Benchmark for MgYCu (P-62m)

Lattice constant c. Calculations give 3.968 Å with r2SCAN meta-GGA. In the lab it is 3.995 Å.

Lattice constant a. Calculations give 7.469 Å with r2SCAN meta-GGA. Measurements give 7.445 Å.